Simulation summary

r2SCAN predicts that trigonal intermetallic Ru2Al3 (P-3m1, No. 164) has a cell volume per atom of 15.4 Å^3/atom.
r2SCAN gives beta-HfB2O5 a cell volume per atom of 8.5 Å^3/atom.
r2SCAN+rVV10 predicts that hexagonal lithium platinum germanide LiPtGe (P6_3/mmc, No. 194) has a cell volume per atom of 14.6 Å^3/atom.
r2SCAN gives monoclinic calcium nickel ruthenium boride Ca3Ni6RuB2 (Cm, No. 8) a cell volume per atom of 13.6 Å^3/atom.
r2SCAN gives Fe3Si (Pm-3n) a cell volume per atom of 11.6 Å^3/atom. Experimentally, Fe3Si (Fm-3m) has a volume of 11.24 Å³/atom (diffraction).
HSE06 predicts that trigonal ZnAlSbTe (P3m1, No. 156) has a cell volume per atom of 29.2 Å^3/atom.
r2SCAN+rVV10 gives tetragonal barium bismuth oxide Ba5Bi2O2 (P4/mmm, No. 123) a cell volume per atom of 33.9 Å^3/atom.
HSE06+D3 gives chalcopyrite MgSnAs2 (I-42d) a cell volume per atom of 26.4 Å^3/atom.
r2SCAN predicts that GdPt2In7 (I4/mmm) has a cell volume per atom of 22.9 Å^3/atom.
r2SCAN+U gives cubic potassium barium cobalt fluoride KBaCoF6 (F-43m, No. 216) a cell volume per atom of 14.3 Å^3/atom.
r2SCAN gives tetragonal intermetallic ErFe8Al4 (I4/mmm, No. 139) a cell volume per atom of 13.9 Å^3/atom.
r2SCAN gives hexagonal Ti2CS (P6_3/mmc, No. 194) a cell volume per atom of 12.5 Å^3/atom. Measurements on it find a volume of 12.49 Å³/atom (diffraction).